First-principles data

According to PET-OMat-S (machine-learned potential), SnGe2N4 in #74 (+1.5% biaxial strain in the (010) plane) has a κl,avg (300 K) of 16.40 W/(m·K) and a directionally averaged lattice thermal conductivity at 300 K without isotope scattering of 17.02 W/(m·K).

According to PET-MAD-S 1.6+D3(BJ) (machine-learned potential), AlBAs2 in #160 (+2% biaxial strain in the (0001) plane) has a κl,avg (300 K) of 73.40 W/(m·K), a κ_lat ⊥ c at 300 K of 70.45 W/(m·K), a κL along the c axis at 300 K of 79.28 W/(m·K) and a directionally averaged lattice thermal conductivity at 300 K without isotope scattering of 74.14 W/(m·K).

According to PET-OMAD-S (machine-learned potential), rhombohedral Al4C3 in R-3m (-2.4% uniaxial strain along [11-20]) has a κl,avg (300 K) of 22.45 W/(m·K), a κ_lat ⊥ c at 300 K of 24.68 W/(m·K), a κL along the c axis at 300 K of 17.99 W/(m·K) and a directionally averaged lattice thermal conductivity at 300 K without isotope scattering of 22.51 W/(m·K).

According to r2SCAN, KLuO2 in P63/mmc has a κl,avg (300 K) of 11.43 W/(m·K), a κ_lat ⊥ c at 300 K of 14.81 W/(m·K), a κL along the c axis at 300 K of 4.688 W/(m·K) and a directionally averaged lattice thermal conductivity at 300 K without isotope scattering of 11.52 W/(m·K).

Measurements on ZnS (phase not stated) find a thermal conductivity of 27 W/(m K) (grade ZnS(m)) and a thermal conductivity of 0.27 W/(cm K) (300 K, pulse method). Measurements on ZnS (wurtzite, P63mc) find a thermal conductivity of 27 W/(m K) (in the basal plane). At the r2SCAN level, 4H-zinc monosulfide shows a κl,avg (300 K) of 30.52 W/(m·K), a κ_lat ⊥ c at 300 K of 30.84 W/(m·K), a κL along the c axis at 300 K of 29.86 W/(m·K) and a directionally averaged lattice thermal conductivity at 300 K without isotope scattering of 33.70 W/(m·K).

In experiments on unstrained ZnTe (F-43m), the thermal conductivity is 18 W/(m K) (300 K). At the r2SCAN level, zincblende zinc telluride (-1.5% biaxial strain in the (001) plane) (remark: doubtful) shows a κl,avg (300 K) of 20.79 W/(m·K) and a directionally averaged lattice thermal conductivity at 300 K without isotope scattering of 21.76 W/(m·K).

At the PET-OMAD-S (machine-learned potential) level, ScAgO2 in #194 (-1% biaxial strain in the (0001) plane) shows a κl,avg (300 K) of 16.68 W/(m·K), a κ_lat ⊥ c at 300 K of 16.54 W/(m·K), a κL along the c axis at 300 K of 16.95 W/(m·K) and a directionally averaged lattice thermal conductivity at 300 K without isotope scattering of 16.72 W/(m·K).

According to r2SCAN, TiGe3O8 in C222 has a κl,avg (300 K) of 21.36 W/(m·K) and a directionally averaged lattice thermal conductivity at 300 K without isotope scattering of 21.80 W/(m·K).

According to PET-MAD-S 1.6 (machine-learned potential), SrP in #189 has a κl,avg (300 K) of 5.328 W/(m·K), a κ_lat ⊥ c at 300 K of 5.084 W/(m·K), a κL along the c axis at 300 K of 5.816 W/(m·K) and a directionally averaged lattice thermal conductivity at 300 K without isotope scattering of 5.345 W/(m·K).

At the r2SCAN level, Mg2CdZnO4 in #115 (at 4 GPa) shows a κl,avg (300 K) of 22.19 W/(m·K), a κ_lat ⊥ c at 300 K of 28.50 W/(m·K), a κL along the c axis at 300 K of 9.575 W/(m·K) and a directionally averaged lattice thermal conductivity at 300 K without isotope scattering of 23.59 W/(m·K).

When unstrained Al2O3 (corundum, R-3c) is measured, the thermal conductivity is 0.3 W/(cm K) (in the basal plane, 298 K) and the thermal conductivity is 0.33 W/(cm K) (along c, 298 K). When unstrained Al2O3 (phase not stated) is measured, the thermal conductivity is 0.29 W/(cm K) (ceramic, 293 K, 99% pure). According to PET-MAD-S 1.6 (machine-learned potential), Al2O3 (aluminum(III) oxide) in #160 (+1.5% biaxial strain in the (0001) plane) has a κl,avg (300 K) of 13.63 W/(m·K), a κ_lat ⊥ c at 300 K of 12.62 W/(m·K), a κL along the c axis at 300 K of 15.67 W/(m·K) and a directionally averaged lattice thermal conductivity at 300 K without isotope scattering of 13.64 W/(m·K).

In experiments on unstrained MgAl2O4 (spinel, Fd-3m), the thermal conductivity is 14.6 W/(m K) (298 K). According to PET-MAD-S 1.6 (machine-learned potential), magnesium aluminium oxide spinel in #227 (+1.6% uniaxial strain along [110]) has a κl,avg (300 K) of 31.09 W/(m·K) and a directionally averaged lattice thermal conductivity at 300 K without isotope scattering of 31.47 W/(m·K).

According to PBEsol, B3 magnesium selenide has a κl,avg (300 K) of 18.38 W/(m·K) and a directionally averaged lattice thermal conductivity at 300 K without isotope scattering of 19.68 W/(m·K).

At the PET-OMAD-S (machine-learned potential) level, Mg6ZnO7 in I4/mmm (+2.4% biaxial strain in the (110) plane) shows a κl,avg (300 K) of 13.14 W/(m·K), a κ_lat ⊥ c at 300 K of 15.90 W/(m·K) and a directionally averaged lattice thermal conductivity at 300 K without isotope scattering of 13.60 W/(m·K).

At the PET-OMat-S+D3(BJ) (machine-learned potential) level, Ca2NBr (calcium nitride bromide) in #166 shows a κl,avg (300 K) of 5.792 W/(m·K), a κ_lat ⊥ c at 300 K of 6.692 W/(m·K), a κL along the c axis at 300 K of 3.991 W/(m·K) and a directionally averaged lattice thermal conductivity at 300 K without isotope scattering of 5.889 W/(m·K).

At the PBEsol level, Zn3HgS4 in #215 shows a κl,avg (300 K) of 5.561 W/(m·K) and a directionally averaged lattice thermal conductivity at 300 K without isotope scattering of 5.850 W/(m·K).

At the PET-MAD-S 1.6 (machine-learned potential) level, Al2TeSe4 in #87 (+1% biaxial strain in the (001) plane) shows a κl,avg (300 K) of 4.104 W/(m·K), a κ_lat ⊥ c at 300 K of 3.536 W/(m·K), a κL along the c axis at 300 K of 5.241 W/(m·K) and a directionally averaged lattice thermal conductivity at 300 K without isotope scattering of 4.200 W/(m·K).

At the PET-MAD-S 1.6 (machine-learned potential) level, B3N2P in #119 (+0.75% biaxial strain in the (110) plane) shows a κl,avg (300 K) of 141.6 W/(m·K), a κ_lat ⊥ c at 300 K of 165.7 W/(m·K) and a directionally averaged lattice thermal conductivity at 300 K without isotope scattering of 154.6 W/(m·K).

At the PET-OMAD-S (machine-learned potential) level, Si2N2O (disilicon dinitride oxide) in #36 (+3% biaxial strain in the (001) plane) shows a κl,avg (300 K) of 87.58 W/(m·K) and a directionally averaged lattice thermal conductivity at 300 K without isotope scattering of 89.17 W/(m·K).

According to PET-OMAD-S+D3(BJ) (machine-learned potential), ZnCdSe2 in #115 has a κl,avg (300 K) of 6.445 W/(m·K), a κ_lat ⊥ c at 300 K of 6.611 W/(m·K), a κL along the c axis at 300 K of 6.112 W/(m·K) and a directionally averaged lattice thermal conductivity at 300 K without isotope scattering of 6.597 W/(m·K).

According to PET-MAD-S 1.6 (machine-learned potential), InAl2P2As in P3m1 (+1.5% biaxial strain in the (10-10) plane) has a κl,avg (300 K) of 23.68 W/(m·K), a κ_lat ⊥ c at 300 K of 29.14 W/(m·K), a κL along the c axis at 300 K of 12.74 W/(m·K) and a directionally averaged lattice thermal conductivity at 300 K without isotope scattering of 23.70 W/(m·K).

At the rVV10 level, HfSeS in #10 (remark: doubtful: two programs disagree under rVV10) shows a κl,avg (300 K) of 6.389 W/(m·K) and a directionally averaged lattice thermal conductivity at 300 K without isotope scattering of 6.427 W/(m·K).

At the PET-MAD-S 1.6 (machine-learned potential) level, B8As7P in #156 shows a κl,avg (300 K) of 286.7 W/(m·K), a κ_lat ⊥ c at 300 K of 280.6 W/(m·K), a κL along the c axis at 300 K of 299.0 W/(m·K) and a directionally averaged lattice thermal conductivity at 300 K without isotope scattering of 300.9 W/(m·K).

At the PBEsol level, Mg2SeS in #115 (3 + 3 superlattice) shows a κl,avg (300 K) of 10.29 W/(m·K), a κ_lat ⊥ c at 300 K of 12.21 W/(m·K), a κL along the c axis at 300 K of 6.453 W/(m·K) and a directionally averaged lattice thermal conductivity at 300 K without isotope scattering of 10.75 W/(m·K).